Computed values

TiNb10VB24 (P-6m2), compare: mixture
functional: RPBE
volume in RPBE: 9.24 Å³ per atom
formation energy in RPBE: -0.741 eV per atom
largest moment on an atom in RPBE: 0.00 μB

Al2 Ni10 Y5 (#44), compare: mixture
functional: RPBE
volume in RPBE: 17.05 Å³ per atom
formation energy in RPBE: -0.453 eV per atom

Ca1 N2 Ta1 (#227), compare: mixture
functional: RPBE
volume in RPBE: 12.41 Å³ per atom
formation energy in RPBE: -1.008 eV per atom
experiment: Ca1 N2 Ta1 (R-3m): formation enthalpy = -643.7 kJ/mol (powder, high-temperature oxide melt drop solution calorimetry)

Hf3 K4 N16 Ti9 (#6), compare: mixture
functional: RPBE
volume in RPBE: 12.24 Å³ per atom
formation energy in RPBE: -1.127 eV per atom

Ca5YGe3 (Imm2), compare: mixture
functional: RPBE
volume in RPBE: 31.39 Å³ per atom
formation energy in RPBE: -0.561 eV per atom

C1 N3 Ta4 (#194), compare: mixture
functional: RPBE
volume in RPBE: 11.14 Å³ per atom
formation energy in RPBE: -0.829 eV per atom

L21 Fe₂TiAl, compare: mixture
functional: RPBE
volume in RPBE: 12.66 Å³ per atom
formation energy in RPBE: -0.410 eV per atom
largest moment on an atom in RPBE: 0.66 μB

Co3 La1 Ni2 (#191), compare: mixture
functional: RPBE
volume in RPBE: 14.95 Å³ per atom
formation energy in RPBE: -0.108 eV per atom
largest moment on an atom in RPBE: 1.61 μB

Co2 Fe3 Mn3 Zr4 (#187), compare: elements
functional: RPBE
volume in RPBE: 15.06 Å³ per atom
formation energy in RPBE: -0.238 eV per atom
largest moment on an atom in RPBE: 2.18 μB

Lu2Hf2N (P-3m1), compare: mixture
functional: RPBE
volume in RPBE: 21.06 Å³ per atom
formation energy in RPBE: -0.537 eV per atom
largest moment on an atom in RPBE: 0.16 μB

B1 Fe4 P2 (#140), compare: mixture
functional: RPBE
volume in RPBE: 10.98 Å³ per atom
formation energy in RPBE: -0.298 eV per atom
largest moment on an atom in RPBE: 1.56 μB

LaBiO (P4/nmm), compare: mixture
functional: RPBE
volume in RPBE: 25.85 Å³ per atom
formation energy in RPBE: -2.109 eV per atom